Simulation summary

Formula  Space group  System  Functional  V/N [Å³/atom]  measured
chalcopyrite MgP2Sn  -  -  PET-OMat-S (machine-learned potential)  25.6  -
Ge2NbSi4Ta  #47  at a pressure of 2.5 GPa  PET-OMat-S (machine-learned potential)  16.1  -
Al2CdO6Sn  #164  under biaxial strain of +0.75% in the (0001) plane  r2SCAN+D3(BJ)  11.5  -
Hf3Ni  #194  at a pressure of 5 GPa  PET-MAD-S 1.6 (machine-learned potential)  17.9  -
fcc copper  -  -  SevenNet-l3i5 (machine-learned potential)  11.8  volume 11.81 Å³/atom (diffraction)
CNNbTa  #186  under biaxial strain of +1.6% in the (0001) plane  GGA-PBEsol  11.2  -
hcp nickel  -  ferromagnetic (11-20) planes stacked antiferromagnetically  GGA-PBE  10.9  Ni (Fm-3m): volume 10.94 Å³/atom (293 K, diffraction)
AgI  F-43m  -1.5% biaxial strain in the (001) plane  PET-OMAD-S (machine-learned potential)  33.6  unstrained AgI (F-43m): volume 34.31 Å³/atom (diffraction)
CNNbW  #156  under biaxial strain of +2.25% in the (0001) plane  GGA-PBEsol  11.0  -
AlAs6B3Ga2  #38  -  PBE+D3(BJ)  22.4  -
potassium niobate (KNbO3)  #221  under biaxial strain of +0.75% in the (001) plane  GGA-PBE  13.3  unstrained KNbO3 (P4mm): volume 12.98 Å³/atom (diffraction)
cubic strontium titanate  -  -  LDA  11.5  volume 11.91 Å³/atom (diffraction)